Simulation summary

Calculations on SrCaAl2Si2N6 [P1] with DFT-r2SCAN yield a K/G of 1.76, a longitudinal wave velocity of 9.11 km s⁻¹, a sound velocity vT (shear mode) of 5.18 km s⁻¹, an average sound velocity of 5.76 km s⁻¹, a Debye temperature (ΘD) of 749 K and a minimum lattice thermal conductivity κ_min of 2.1 W/m-K.
Calculations on orthorhombic ZnMgS2 [Pmn21, orthorhombic] with DFT-r2SCAN yield a K/G of 2.58, a longitudinal wave velocity of 5.84 km s⁻¹, a sound velocity vT (shear mode) of 2.95 km s⁻¹, an average sound velocity of 3.31 km s⁻¹, a Debye temperature (ΘD) of 356 K and a minimum lattice thermal conductivity κ_min of 0.86 W/m-K.
Experiment gives SnTe (Fm-3m) a longitudinal speed of sound of 3250 m/s (ultrasonic pulse echo), a transverse speed of sound of 1750 m/s (ultrasonic pulse echo), a mean speed of sound of 2.066 km/s (polycrystal, 295 K, ultrasonic pulse-echo) and a Debye temperature of 132 K (cubic). Calculations on rock-salt SnTe [Fm-3m] with r2SCAN+rVV10 yield a K/G of 1.47, a longitudinal wave velocity of 3.72 km s⁻¹, a sound velocity vT (shear mode) of 2.22 km s⁻¹, an average sound velocity of 2.45 km s⁻¹, a Debye temperature (ΘD) of 231 K and a minimum lattice thermal conductivity κ_min of 0.45 W/m-K.
Calculations on orthorhombic AgYbSb [Pnma, orthorhombic] with DFT-r2SCAN (remark: metallic, and in good metals electrons carry most of the heat) yield a K/G of 2.27, a longitudinal wave velocity of 3.25 km s⁻¹, a sound velocity vT (shear mode) of 1.71 km s⁻¹, an average sound velocity of 1.92 km s⁻¹, a Debye temperature (ΘD) of 197 K and a minimum lattice thermal conductivity κ_min of 0.44 W/m-K.
Calculations on triclinic TiLi2Cs2O4 [P-1, triclinic] with DFT-r2SCAN yield a K/G of 2.12, a longitudinal wave velocity of 3.93 km s⁻¹, a sound velocity vT (shear mode) of 2.11 km s⁻¹, an average sound velocity of 2.36 km s⁻¹, a Debye temperature (ΘD) of 273 K and a minimum lattice thermal conductivity κ_min of 0.69 W/m-K.
With DFT-r2SCAN, we obtain for FeZnGe [Pmmm] (remark: metallic, and in good metals electrons carry most of the heat) a K/G of 1.70, a longitudinal wave velocity of 4.93 km s⁻¹, a sound velocity vT (shear mode) of 2.83 km s⁻¹, an average sound velocity of 3.14 km s⁻¹, a Debye temperature (ΘD) of 375 K and a minimum lattice thermal conductivity κ_min of 0.95 W/m-K.
Calculations on tetragonal In2AuLa [I4/mmm, tetragonal] with DFT-r2SCAN (remark: metallic, and in good metals electrons carry most of the heat) yield a K/G of 2.80, a longitudinal wave velocity of 3.17 km s⁻¹, a sound velocity vT (shear mode) of 1.56 km s⁻¹, an average sound velocity of 1.75 km s⁻¹, a Debye temperature (ΘD) of 177 K and a minimum lattice thermal conductivity κ_min of 0.40 W/m-K.
With r2SCAN+rVV10, we obtain for triclinic Se2S [P1, triclinic] a K/G of 1.86, a longitudinal wave velocity of 2.63 km s⁻¹, a sound velocity vT (shear mode) of 1.47 km s⁻¹, an average sound velocity of 1.64 km s⁻¹, a Debye temperature (ΘD) of 160 K and a minimum lattice thermal conductivity κ_min of 0.33 W/m-K.
Calculations on trigonal Sn2SrP2 [P-3m1, trigonal] with r2SCAN+rVV10 yield a K/G of 1.51, a longitudinal wave velocity of 3.74 km s⁻¹, a sound velocity vT (shear mode) of 2.21 km s⁻¹, an average sound velocity of 2.45 km s⁻¹, a Debye temperature (ΘD) of 243 K and a minimum lattice thermal conductivity κ_min of 0.50 W/m-K.
Calculations on orthorhombic PbBa [Cmcm, orthorhombic] with DFT-r2SCAN (remark: metallic, and in good metals electrons carry most of the heat) yield a K/G of 1.75, a longitudinal wave velocity of 2.64 km s⁻¹, a sound velocity vT (shear mode) of 1.50 km s⁻¹, an average sound velocity of 1.67 km s⁻¹, a Debye temperature (ΘD) of 143 K and a minimum lattice thermal conductivity κ_min of 0.26 W/m-K.
Calculations on trigonal Ga2Pt2MgBa [P-3m1, trigonal] with DFT-r2SCAN (remark: metallic, and in good metals electrons carry most of the heat) yield a K/G of 2.55, a longitudinal wave velocity of 3.67 km s⁻¹, a sound velocity vT (shear mode) of 1.86 km s⁻¹, an average sound velocity of 2.09 km s⁻¹, a Debye temperature (ΘD) of 224 K and a minimum lattice thermal conductivity κ_min of 0.53 W/m-K.
With DFT-r2SCAN, we obtain for monoclinic NbTa3C [C2/m, monoclinic] (remark: metallic, and in good metals electrons carry most of the heat) a K/G of 2.58, a longitudinal wave velocity of 4.91 km s⁻¹, a sound velocity vT (shear mode) of 2.48 km s⁻¹, an average sound velocity of 2.78 km s⁻¹, a Debye temperature (ΘD) of 331 K and a minimum lattice thermal conductivity κ_min of 0.88 W/m-K.
With r2SCAN+U, we obtain for orthorhombic ULi4F8 [Pnma, orthorhombic] a K/G of 1.87, a longitudinal wave velocity of 4.59 km s⁻¹, a sound velocity vT (shear mode) of 2.56 km s⁻¹, an average sound velocity of 2.85 km s⁻¹, a Debye temperature (ΘD) of 384 K and a minimum lattice thermal conductivity κ_min of 1.1 W/m-K.
Calculations on rhombohedral IrMn3Ta2 [R-3m, rhombohedral] with DFT-r2SCAN (remark: metallic, and in good metals electrons carry most of the heat) yield a K/G of 1.51, a longitudinal wave velocity of 4.98 km s⁻¹, a sound velocity vT (shear mode) of 2.95 km s⁻¹, an average sound velocity of 3.27 km s⁻¹, a Debye temperature (ΘD) of 397 K and a minimum lattice thermal conductivity κ_min of 1.0 W/m-K.
With DFT-r2SCAN, we obtain for monoclinic Al2Au5Cu5 [C2/m, monoclinic] (remark: metallic, and in good metals electrons carry most of the heat) a K/G of 4.41, a longitudinal wave velocity of 3.89 km s⁻¹, a sound velocity vT (shear mode) of 1.62 km s⁻¹, an average sound velocity of 1.83 km s⁻¹, a Debye temperature (ΘD) of 224 K and a minimum lattice thermal conductivity κ_min of 0.67 W/m-K.
With DFT-r2SCAN, we obtain for orthorhombic Zr3BTe [Cmcm, orthorhombic] (remark: metallic, and in good metals electrons carry most of the heat) a K/G of 1.65, a longitudinal wave velocity of 5.63 km s⁻¹, a sound velocity vT (shear mode) of 3.26 km s⁻¹, an average sound velocity of 3.62 km s⁻¹, a Debye temperature (ΘD) of 400 K and a minimum lattice thermal conductivity κ_min of 0.93 W/m-K.
Calculations on Nb5As4 [I4/m] with DFT-r2SCAN (remark: metallic, and in good metals electrons carry most of the heat) yield a K/G of 1.74, a longitudinal wave velocity of 5.25 km s⁻¹, a sound velocity vT (shear mode) of 3.00 km s⁻¹, an average sound velocity of 3.33 km s⁻¹, a Debye temperature (ΘD) of 372 K and a minimum lattice thermal conductivity κ_min of 0.88 W/m-K.
With DFT-r2SCAN, we obtain for monoclinic Sn2ZnCa8 [C2/m, monoclinic] (remark: metallic, and in good metals electrons carry most of the heat) a K/G of 1.75, a longitudinal wave velocity of 4.01 km s⁻¹, a sound velocity vT (shear mode) of 2.28 km s⁻¹, an average sound velocity of 2.54 km s⁻¹, a Debye temperature (ΘD) of 236 K and a minimum lattice thermal conductivity κ_min of 0.47 W/m-K.
In experiments on BN (zinc blende, F-43m), the longitudinal speed of sound is 16420 m/s (average calculated from measured elastic moduli). In experiments on BN (zincblende, F-43m), the transverse speed of sound is 10780 m/s (orientational average, from measured elastic moduli) and the Debye temperature is 1700 K (derived from infrared spectrum, infrared spectroscopy). Calculations on rhombohedral boron nitride with r2SCAN+rVV10 yield a K/G of 1.43, a longitudinal wave velocity of 11.0 km s⁻¹, a sound velocity vT (shear mode) of 6.61 km s⁻¹, an average sound velocity of 7.31 km s⁻¹, a Debye temperature (ΘD) of 1053 K and a minimum lattice thermal conductivity κ_min of 3.2 W/m-K.
Calculations on orthorhombic Ca2SrGe4 [Immm, orthorhombic] with DFT-r2SCAN (remark: metallic, and in good metals electrons carry most of the heat) yield a K/G of 1.50, a longitudinal wave velocity of 4.58 km s⁻¹, a sound velocity vT (shear mode) of 2.72 km s⁻¹, an average sound velocity of 3.01 km s⁻¹, a Debye temperature (ΘD) of 307 K and a minimum lattice thermal conductivity κ_min of 0.65 W/m-K.
With r2SCAN+rVV10, we obtain for monoclinic C16H12CoO6 [P21/c, monoclinic] a K/G of 2.21, a longitudinal wave velocity of 5.09 km s⁻¹, a sound velocity vT (shear mode) of 2.70 km s⁻¹, an average sound velocity of 3.02 km s⁻¹, a Debye temperature (ΘD) of 426 K and a minimum lattice thermal conductivity κ_min of 1.3 W/m-K.
Calculations on cubic InPtNiSc [F-43m, cubic] with DFT-r2SCAN (remark: metallic, and in good metals electrons carry most of the heat) yield a K/G of 3.19, a longitudinal wave velocity of 4.43 km s⁻¹, a sound velocity vT (shear mode) of 2.08 km s⁻¹, an average sound velocity of 2.34 km s⁻¹, a Debye temperature (ΘD) of 275 K and a minimum lattice thermal conductivity κ_min of 0.74 W/m-K.
Calculations on hexagonal AlZr3Hf3Sb2 [P-62m, hexagonal] with DFT-r2SCAN (remark: metallic, and in good metals electrons carry most of the heat) yield a K/G of 1.88, a longitudinal wave velocity of 4.70 km s⁻¹, a sound velocity vT (shear mode) of 2.62 km s⁻¹, an average sound velocity of 2.92 km s⁻¹, a Debye temperature (ΘD) of 311 K and a minimum lattice thermal conductivity κ_min of 0.71 W/m-K.
Calculations on tetragonal CuPt3Fe2 [P4/mmm, tetragonal] with DFT-r2SCAN (remark: metallic, and in good metals electrons carry most of the heat) yield a K/G of 2.70, a longitudinal wave velocity of 4.58 km s⁻¹, a sound velocity vT (shear mode) of 2.28 km s⁻¹, an average sound velocity of 2.56 km s⁻¹, a Debye temperature (ΘD) of 318 K and a minimum lattice thermal conductivity κ_min of 0.89 W/m-K.
Calculations on tetragonal In4AuRh5 [P4/mmm, tetragonal] with DFT-r2SCAN (remark: metallic, and in good metals electrons carry most of the heat) yield a K/G of 2.66, a longitudinal wave velocity of 4.69 km s⁻¹, a sound velocity vT (shear mode) of 2.35 km s⁻¹, an average sound velocity of 2.64 km s⁻¹, a Debye temperature (ΘD) of 310 K and a minimum lattice thermal conductivity κ_min of 0.81 W/m-K.
Experiment gives As2Se3 (amorphous) a longitudinal speed of sound of 2.23 km/s (290 K), a transverse speed of sound of 1.29 km/s (290 K) and a Debye temperature of 144 K (low-temperature limit). Calculations on As2Se3 [Pnma] with r2SCAN+rVV10 yield a K/G of 2.44, a longitudinal wave velocity of 2.72 km s⁻¹, a sound velocity vT (shear mode) of 1.40 km s⁻¹, an average sound velocity of 1.57 km s⁻¹, a Debye temperature (ΘD) of 160 K and a minimum lattice thermal conductivity κ_min of 0.36 W/m-K.
With DFT-r2SCAN, we obtain for Ca2Au [Pnma] (remark: metallic, and in good metals electrons carry most of the heat) a K/G of 2.86, a longitudinal wave velocity of 3.27 km s⁻¹, a sound velocity vT (shear mode) of 1.60 km s⁻¹, an average sound velocity of 1.79 km s⁻¹, a Debye temperature (ΘD) of 175 K and a minimum lattice thermal conductivity κ_min of 0.38 W/m-K.
Calculations on tetragonal AuAg3Sc2 [P4mm, tetragonal] with DFT-r2SCAN (remark: metallic, and in good metals electrons carry most of the heat) yield a K/G of 2.42, a longitudinal wave velocity of 4.24 km s⁻¹, a sound velocity vT (shear mode) of 2.19 km s⁻¹, an average sound velocity of 2.45 km s⁻¹, a Debye temperature (ΘD) of 276 K and a minimum lattice thermal conductivity κ_min of 0.69 W/m-K.
With DFT-r2SCAN, we obtain for orthorhombic Zn3CdO4 [Pmn21, orthorhombic] a K/G of 4.14, a longitudinal wave velocity of 5.49 km s⁻¹, a sound velocity vT (shear mode) of 2.35 km s⁻¹, an average sound velocity of 2.65 km s⁻¹, a Debye temperature (ΘD) of 337 K and a minimum lattice thermal conductivity κ_min of 1.0 W/m-K.
Calculations on hexagonal In9Ni2Sr [P6/mmm, hexagonal] with DFT-r2SCAN (remark: metallic, and in good metals electrons carry most of the heat) yield a K/G of 3.80, a longitudinal wave velocity of 3.28 km s⁻¹, a sound velocity vT (shear mode) of 1.45 km s⁻¹, an average sound velocity of 1.63 km s⁻¹, a Debye temperature (ΘD) of 169 K and a minimum lattice thermal conductivity κ_min of 0.42 W/m-K.
With DFT-r2SCAN, we obtain for monoclinic Ni5Sb2 [C2/m, monoclinic] (remark: metallic, and in good metals electrons carry most of the heat) a K/G of 2.91, a longitudinal wave velocity of 5.03 km s⁻¹, a sound velocity vT (shear mode) of 2.44 km s⁻¹, an average sound velocity of 2.75 km s⁻¹, a Debye temperature (ΘD) of 345 K and a minimum lattice thermal conductivity κ_min of 0.98 W/m-K.
With r2SCAN+rVV10, we obtain for monoclinic C6H6CuIN2O [P21/c, monoclinic] a K/G of 2.51, a longitudinal wave velocity of 3.21 km s⁻¹, a sound velocity vT (shear mode) of 1.64 km s⁻¹, an average sound velocity of 1.84 km s⁻¹, a Debye temperature (ΘD) of 243 K and a minimum lattice thermal conductivity κ_min of 0.72 W/m-K.